Compound & Space group & Case & lab value & Theory & Result \\
\hline
InTe & Pm-3m & at 1.5 GPa & - & DFT-PBEsol & density of electronic states g(E) within roughly 0.2 eV on either side of the Fermi level 0.642 states/eV per atom; average electron speed at the Fermi level 8.025 10⁵ m/s \\
KHgCl$_{3}$ & #221 & - & - & DFT (LDA) & density of electronic states g(E) within roughly 0.2 eV on either side of the Fermi level 0.129 states/eV per atom; G$_{VRH}$ 10.46 GPa; Young's modulus (Voigt–Reuss–Hill average) 28.83 GPa; stiffness matrix element C11 66.55 GPa; stiffness matrix element C12 25.67 GPa; stiffness matrix element C44 6.45 GPa \\
Fe$_{3}$Sn & #194 & +1% uniaxial strain parallel to [1-100] & unstrained Fe3Sn (P63/mmc): ordered moment 2.2 μB (for Fe, saturation magnetisation) & PBEsol+SOC & density of electronic states g(E) within roughly 0.2 eV on either side of the Fermi level 0.662 states/eV per atom; largest single-site spin moment (m$_{max}$) 2.222 Bohr magnetons; max. abs. orbital moment on a single atom 0.059 Bohr magnetons \\
Zr$_{3}$GaN & #63 & +2% uniaxial strain parallel to [001] & - & DFT-PBEsol & density of electronic states g(E) within roughly 0.2 eV on either side of the Fermi level 0.604 states/eV per atom; total energy per atom referenced to zero strain 4.637 meV atom⁻¹; uniaxial stress (+ tensile, − compressive) 4.426 GPa \\
As3Te2S2 & C2/m & - & - & DFT-PBEsol & density of electronic states g(E) within roughly 0.2 eV on either side of the Fermi level 0.379 states/eV per atom \\
NiAs-type niobium(II) sulfide & #194 & +3% uniaxial strain parallel to [1-100] & - & HSE12 & density of electronic states g(E) within roughly 0.2 eV on either side of the Fermi level 0.480 states/eV per atom; average electron speed at the Fermi level 7.357 10⁵ m/s; total energy per atom referenced to zero strain 8.219 meV atom⁻¹; uniaxial stress (+ tensile, − compressive) 6.072 GPa \\
Ni$_{2}$RhAl$_{5}$ & #44 & - & - & BEEF-vdW & density of electronic states g(E) within roughly 0.2 eV on either side of the Fermi level 0.330 states/eV per atom \\
In2AlP3 & C2/m & +2.25% biaxial strain in the (001) plane & - & DFT-PBEsol & density of electronic states g(E) within roughly 0.2 eV on either side of the Fermi level 0.316 states/eV per atom; total energy per atom referenced to zero strain 6.634 meV atom⁻¹; average in-plane stress (tensile positive) 2.435 GPa \\
TaNb3As2P2 & C2 & +4.5% biaxial strain in the (001) plane & - & DFT-PBEsol & density of electronic states g(E) within roughly 0.2 eV on either side of the Fermi level 0.192 states/eV per atom; total energy per atom referenced to zero strain 78.26 meV atom⁻¹; average in-plane stress (tensile positive) 15.66 GPa \\
Pt$_{2}$CuAl & #65 & - & - & DFT-PBEsol & density of electronic states g(E) within roughly 0.2 eV on either side of the Fermi level 0.295 states/eV per atom; average electron speed at the Fermi level 7.626 10⁵ m/s; G$_{VRH}$ 83.68 GPa; Young's modulus (Voigt–Reuss–Hill average) 222.7 GPa; energy relative to the P4/mmm phase 48.43 meV atom⁻¹; VRH Poisson's ratio 0.331 \\
HfFe5 & F-43m & -1% biaxial strain in the (001) plane & - & DFT-HSE06 & density of electronic states g(E) within roughly 0.2 eV on either side of the Fermi level 0.209 states/eV per atom; spin polarization P close to the Fermi level 33.24 %; largest single-site spin moment (m$_{max}$) 3.127 Bohr magnetons \\
gamma-TiAl & P4/mmm & +1.5% uniaxial strain along [110] & - & DFT (LDA) & density of electronic states g(E) within roughly 0.2 eV on either side of the Fermi level 0.916 states/eV per atom; average electron speed at the Fermi level 3.658 10⁵ m/s; total energy per atom referenced to zero strain 1.135 meV atom⁻¹; uniaxial stress (+ tensile, − compressive) 1.698 GPa \\
Sn$_{3}$Si$_{2}$ & #166 & - & - & DFT-PBEsol & density of electronic states g(E) within roughly 0.2 eV on either side of the Fermi level 0.068 states/eV per atom \\
VNb$_{2}$S$_{3}$Se$_{3}$ & #156 & cell parameters taken from TaNb$_{2}$S$_{3}$Se$_{3}$ & - & r2SCAN-L & density of electronic states g(E) within roughly 0.2 eV on either side of the Fermi level 0.640 states/eV per atom; spin polarization P close to the Fermi level 29.79 %; largest single-site spin moment (m$_{max}$) 1.255 Bohr magnetons \\
Pb$_{2}$BiTaO$_{6}$ & #123 & under 8 GPa pressure & - & MS2 & density of electronic states g(E) within roughly 0.2 eV on either side of the Fermi level 0.213 states/eV per atom \\
CoCu3Al4 & P4/mmm & - & - & DFT (LDA) & density of electronic states g(E) within roughly 0.2 eV on either side of the Fermi level 0.355 states/eV per atom; largest single-site spin moment (m$_{max}$) 0.000 Bohr magnetons \\